## silane in I$\bar{4}$3m, external pressure of 1 GPa
rVV10 results
average volume per atom: 11.0 Å³ per atom

## Ga$_3$Al$_2$P$_4$Sb in Imm2, (001) biaxial strain, ε = +1.5%
GFN1-xTB (tight binding) results
average volume per atom: 23.2 Å³ per atom

## ULa$_2$O$_6$ in P$\bar{3}$m1
r2SCAN results
average volume per atom: 14.5 Å³ per atom

## Tl$_4$AsP$_3$S$_8$Se$_8$ in C2
r2SCAN results
average volume per atom: 28.0 Å³ per atom

## bcc bismuth
r2SCAN results
average volume per atom: 31.1 Å³ per atom
expt.: Bi (R-3m): volume 34.99 Å³/atom (4 K, diffraction)

## BeCN$_2$ in I$\bar{4}$2d, (001) biaxial strain, ε = +0.75%
r2SCAN results
average volume per atom: 9.5 Å³ per atom

## CaZn$_5$Se$_2$Te$_4$ in P3m1
PBEsol results
average volume per atom: 28.0 Å³ per atom

## Ca$_3$Ga$_2$O$_6$ in I4/mmm, uniaxial strain ε = +2% along [100]
PET-OMat-S (machine-learned potential) results
average volume per atom: 12.7 Å³ per atom

## InCuO in P2$_1$/m
r2SCAN results
average volume per atom: 17.1 Å³ per atom

## chalcopyrite magnesium silicon phosphide
HSE06 results
average volume per atom: 20.7 Å³ per atom
expt.: volume 20.65 Å³/atom (diffraction)

## Cd2RhAl3 in R-3m, at 10 GPa
HSEsol results
average volume per atom: 15.4 Å³ per atom

## C$_{22}$H$_{12}$S$_4$ in P$\bar{1}$
vdW-DF2 results
average volume per atom: 11.5 Å³ per atom
expt.: volume 10.92 Å³/atom (93 K, diffraction)

## RhIn$_2$ in Fddd
PET-MAD-S 1.6 (machine-learned potential) results
average volume per atom: 19.6 Å³ per atom

## pentavanadium octasulfide in C2/m, (100) biaxial strain, ε = +1%
r2SCAN results
average volume per atom: 17.8 Å³ per atom

## PuB12 in Fm-3m, +3% uniaxial strain along [001]
r2SCAN results
average volume per atom: 8.2 Å³ per atom

## tetragonal barium titanate
AM05 results
average volume per atom: 12.8 Å³ per atom
expt.: volume 12.85 Å³/atom (diffraction)

## NaCl-type gallium telluride, uniaxial strain ε = -0.5% along [110]
r2SCAN results
average volume per atom: 25.1 Å³ per atom
expt.: unstrained GaTe (C2/m): volume 29.94 Å³/atom (diffraction)

## Mn2Mo in C2/m
PBEsol results
average volume per atom: 12.3 Å³ per atom

## C10H9NO2 in P21
r2SCAN+D3(BJ) results
average volume per atom: 9.4 Å³ per atom
expt.: volume 9.85 Å³/atom (294 K, diffraction)

## Nb$_2$WO$_8$ in Cm
PET-OMat-S (machine-learned potential) results
average volume per atom: 14.7 Å³ per atom

## 3R-AgScO$_2$
r2SCAN results
average volume per atom: 13.8 Å³ per atom

## dimorphite (As4S3) in Pnma, at 0.5 GPa
HSE06+D3 results
average volume per atom: 26.8 Å³ per atom
expt.: As4S3 (Pnma) at ambient pressure: volume 26.28 Å³/atom (diffraction)

## AlInS$_2$ in R$\bar{3}$m
r2SCAN results
average volume per atom: 20.4 Å³ per atom

## IrBiO$_4$ in C2/c
r2SCAN results
average volume per atom: 12.4 Å³ per atom